DFT results

- Sc2InAlN4 [P4/mmm], (1 1 0) slab, 11.1-Å-thick slab: r2SCAN E_surf 1.0 J/m²
- Cu2SnP2 [P-3m1], (10-11) slab, 8.8-Å-thick slab: HSE06 computed band gap 0.0 eV
- FeB4 [Pnnm]: r2SCAN cell volume per atom 7 Å³/atom; vs experiment: volume 7.28 Å³/atom (diffraction)
- Fe4PdNi7 [P-1], neutral vacancy on the Fe sublattice (V_Fe) (next to 3 Fe and 9 Ni), 24 atoms per supercell: r2SCAN+rVV10 near-Fermi-level density of states (DOS, window half-width ≈ 0.4 eV) 0.799 states/eV per atom, electron spin polarization in an energy window around EF -63.94 %, total spin magnetic moment of the cell 31.9 μB, maximum site-projected spin moment 3.193 μB